Simulation summary

Q: What does r2SCAN give for the Au-In compound AuIn (P4/mmm)?
A: The volume is 20.6 A^3/atom.

Task: estimate the PBE result for ordered In<sub>0.75</sub>Al<sub>0.25</sub>P (Amm2).
Answer: volume 24.9 A^3/atom

Task: estimate the MACE-MPA-0 (machine-learned potential) result for CdSc<sub>2</sub>SnO<sub>6</sub> (cadmium scandium tin oxide) (P-6m2).
Answer: volume 13.6 A^3/atom

Task: estimate the PBE result for SnSi11 (Cm) (at 6 GPa).
Answer: volume 21.7 A^3/atom

Task: estimate the SevenNet-0 (machine-learned potential) result for NiAgSi<sub>4</sub> (nickel silver silicide) (P4/mmm) ((001) in-plane biaxial strain of -3%).
Answer: volume 16.2 A^3/atom

Task: estimate the PET-OMAD-S+D3(BJ) (machine-learned potential) result for InAl<sub>2</sub>B<sub>3</sub>N<sub>6</sub> (Amm2).
Answer: volume 9.7 A^3/atom

Q: What does PBEsol give for HfWNbN<sub>3</sub> (hafnium tungsten niobium nitride) (Imm2) (under an applied pressure of 16 GPa)?
A: The volume is 10.2 A^3/atom.

Task: estimate the MACE-MPA-0 (machine-learned potential) result for half-Heusler ZrPdSn ((111) in-plane biaxial strain of -1.5%).
Answer: volume 21.4 A^3/atom
Experiment gives unstrained ZrPdSn (F-43m) a volume of 21.05 Å³/atom (diffraction).

Task: estimate the MACE-MPA-0 (machine-learned potential) result for TiCoGe (titanium cobalt germanide) (P-62m) ((0001) in-plane biaxial strain of -0.8%).
Answer: volume 13.7 A^3/atom

Q: What does PBEsol give for the Cr-V-Bi compound CrVBi<sub>2</sub> (P-3m1) ((0001) in-plane biaxial strain of -0.8%)?
A: The volume is 21.6 A^3/atom.

Q: What does r2SCAN give for Ga (R-3m)?
A: The volume is 21.7 A^3/atom.
Experiment gives Ga (Cmcm) a volume of 18.63 Å³/atom (220 K, diffraction).

Q: What does rigid-ion Morse (force field) give for TiSiO<sub>4</sub> (Cmmm) (+1.6% strain applied along the [100] axis)?
A: The volume is 9.4 A^3/atom.

Q: What does PBE+U give for LiAgV<sub>2</sub>O<sub>6</sub> (lithium silver vanadium oxide) (C2/c)?
A: The volume is 14.7 A^3/atom.

Task: estimate the PBEsol result for T′-La2CuO4 (I4/mmm).
Answer: volume 14.0 A^3/atom
In experiments on La2CuO4 (Cmce), the volume is 13.63 Å³/atom (diffraction).

Q: What does r2SCAN give for ordered Zr<sub>0.5</sub>Ti<sub>0.5</sub>N (P4/mmm) ((100) in-plane biaxial strain of +1.5%)?
A: The volume is 11.1 A^3/atom.

Task: estimate the r2SCAN result for Ti<sub>6</sub>CN<sub>5</sub> (C2/m) ((100) in-plane biaxial strain of +1%).
Answer: volume 9.8 A^3/atom